Formula	Symmetry	Case	Method	Remark	Result	observed
CoRu2Si6	Immm	same cell size and shape as CoNi2Si6	GGA-PBEsol	-	mean density of states in a window of roughly ±0.2 eV centred on EF 0.316 states/eV per atom	-
RuCo2Si6	P-3m1	-	r²SCAN	-	cell volume per atom 13.3 Å3/atom	-
RbSbF6	R-3	+2.4% biaxial strain in the (10-10) plane, other dimensions held	GW (G0W0@PBEsol)	-	calculated electronic band gap 9.50 eV	-
Nb2Ru4CuAl3	Amm2	-	LDA	-	mean density of states in a window of roughly ±0.2 eV centred on EF 0.523 states/eV per atom	-
cubic cesium cadmium chloride	-	-	GGA-PBEsol	-	crystal density 4.125 g/cc; mean nearest-neighbor separation 2.822 Å; lattice constant a 5.212 Å; average distance from the Cd site to its 3 nearest neighbors 2.606 Å	a = 5.2 Å (diffraction); CsCdCl3 (P63/mmc): density 3.96 g/cm³ (single crystal, measured density)
Cd3SSeTe	P3m1	-	GGA-PBE	doubtful	Voigt–Reuss–Hill shear modulus 12.91 GPa; VRH-averaged elastic modulus E 35.17 GPa; elastic stiffness coefficient c11 62.96 GPa; elastic stiffness coefficient c12 35.85 GPa; elastic stiffness coefficient c13 29.16 GPa; elastic stiffness coefficient c33 70.11 GPa	-
MoWN2	P-6	-	GGA-PBE	-	mean density of states in a window of roughly ±0.4 eV centred on EF 0.819 states/eV per atom	-
Sc2GaN3	P-3m1	-	HSE06	-	calculated electronic band gap 1.88 eV	-
NaZn4As3	P4/mmm	-	r²SCAN	-	cell volume per atom 20.7 Å3/atom	NaZn4As3 (R-3m): volume 20.61 Å³/atom (200 K, diffraction)
Ti3CoNi4Si4	Pm	-	GGA-PBE	doubtful: it includes the strain energy of another functional's geometry	formation energy -0.71 eV/atom	-
InGaAlN3	Cm	-	PET-OMAD-S+D3(BJ) (machine-learned potential)	-	softest optical mode frequency at q = 0 (negative if unstable) 128.6 1/cm	-
SiGe	P6_3/mmc	-	GGA-PBE	-	average electron speed at the Fermi level 11.95 10⁵ m/s	-